First-principles data

crystal  space group  case  method  remark  result  lab value
TaNi6Sb  Cmmm, orthorhombic  -  PET-OMat-S (machine-learned potential)  -  lowest optical-branch frequency at the BZ center (negative for an imaginary mode) 87.10 cm^-1  -
Sn3PtS6Se2  P3m1  -2.4% uniaxial strain along [11-20]  r2SCAN+D3(BJ)  -  theoretical smallest direct gap 1.675 eV  -
Ba2YTaO6  C2/m  -  HSE06  -  theoretical smallest direct gap 5.117 eV  Ba2YTaO6 (Fm-3m): band gap 4.6 eV (powder, diffuse reflectance)
InMg5  P-62m, hexagonal  -  HSE06  doubtful: it includes the strain energy of another functional's geometry  E_form -0.1 eV atom⁻¹  -
GaLiPdBa  R3m, rhombohedral  -  r2SCAN+SOC  -  theoretical VBM–CBM gap 0.0 eV  -
WMo3Nb6  Amm2, orthorhombic  -  SG4  -  volume 17 Å³/atom  -
Zn4Cu2GeSi  P-6m2, hexagonal  same cell size and shape as Rh2Zn4GeSi  PBEsol  -  N(E) within ~0.2 eV of E_F 0.313 states/eV per atom  -
ScGe2 (scandium digermanide)  Cmcm, orthorhombic  -  r2SCAN+D3(BJ)  -  volume 18 Å³/atom  -